Simulation summary

Within r²SCAN, Sc4AlN5 in R-3m, #166 is found to have a calculated minimum direct band gap of 1.708 eV.
CuAu-ordered Ga2PAs in P-4m2 was studied in LDA, where its calculated minimum direct band gap equals 0.873 eV. Experimentally, GaP0.5As0.5 (alloy, F-43m) has a smallest direct gap of 2.04 eV (polycrystal, 1e+17 carriers per cm³, 300 K, electroreflectance).
Within GGA-PBEsol, B-Ta2O5 in C2/c, #15 ([001]–[010] shear strain: +4.5%) is found to have a calculated minimum direct band gap of 3.300 eV. Experimentally, unstrained Ta2O5 (Amm2) has a band gap of 4.0 eV (powder, diffuse reflectance).
Ga2Al2GeO8 in C2/m, #12 (P = 6 GPa) was studied in HSE06@PBE, where its calculated minimum direct band gap equals 5.249 eV.
In5Al2N7 in C2, #5 ((001) biaxial strain, ε = +1.6%) was studied in PBE0@PBE, where its calculated minimum direct band gap equals 1.993 eV.
NaPO3 in R3m, #160 was studied in GW (G0W0@PBEsol), where its calculated minimum direct band gap equals 6.174 eV.
Within HSE06@PBE, Ge3Si3N8 in P-6, #174 (P = 10 GPa) is found to have a calculated minimum direct band gap of 5.003 eV.
GaP in R-3m was studied in HSE06@PBE, where its calculated minimum direct band gap equals 1.869 eV. Experimentally, GaP (F-43m) has a smallest direct gap of 2.76 eV (E0 transition).